DFT results

DFT-PBE gives a 2D sheet of Ge4H (chlorine replacing the outermost hydrogen) a work function φ of 5.9 eV. HSEsol gives a (0001) slab of tellurium-I (9.9 Å thick) a work function φ of 4.7 eV. Experimentally, Te (P3121) has a work function of 4.95 eV. DFT-PBE predicts that a (010) slab of orthorhombic CrAs (chromium monoarsenide) (No. 62) (5.4 Å thick) has a work function φ of 4.6 eV. DFT-PBEsol predicts that a (100) slab of tetragonal BaNbMnAs2 (No. 119) (8.0 Å thick) has a work function φ of 3.7 eV. LDA+SOC predicts that a sheet of HfSeTe (P3m1) (3 layers) (remark: doubtful) has a work function φ of 5.1 eV. rVV10 gives a 2D sheet of monoclinic PbGeSi6C6Sn2 (No. 6) (2L) (remark: doubtful) a work function φ of 3.9 eV. r²SCAN+SOC predicts that the (11-20) surface of silver subfluoride (Ag2F) (P-3m1) (7.6 Å film) has a work function φ of 4.3 eV. DFT-PBE gives the (100) surface of η2-AlCu (C2/m) (10.9 Å film) a work function φ of 4.1 eV. DFT-r2SCAN predicts that a (001) slab of orthorhombic ZrSi2 (zirconium disilicide) (No. 63) (7.3 Å thick) has a work function φ of 4.3 eV. When ZrSi2 (Cmcm) is measured, the work function is 3.8 eV (298 K). DFT-PBE predicts that a (100) slab of tetragonal TiCuAl4 (No. 129) (6.1 Å thick) has a work function φ of 4.3 eV. DFT (LDA) predicts that the (010) surface of orthorhombic PtSi (Pnma) (9.0 Å film) has a work function φ of 5.2 eV. Experimentally, PtSi (Pnma) has a work function of 5.4 eV (approximate mid-value of reported values). PBE+D3(BJ) gives a Pb_Bi center in a sheet of BiSbTe3 (1-in-4 replacement) a work function φ of 5.1 eV. DFT-r2SCAN predicts that the (101) surface of Zr2Fe (I4/mcm) (10.4 Å film) has a work function φ of 3.8 eV. DFT-PBEsol predicts that a (11-20) slab of trigonal NiCdZnSn (No. 156) (8.4 Å thick) has a work function φ of 4.4 eV. PW91 predicts that the (100) surface of RuPb2 (P42/mnm) (6.7 Å film) has a work function φ of 4.0 eV. DFT-PBE predicts that a 2D sheet of SnGeTe3Se (remark: doubtful) has a work function φ of 5.2 eV.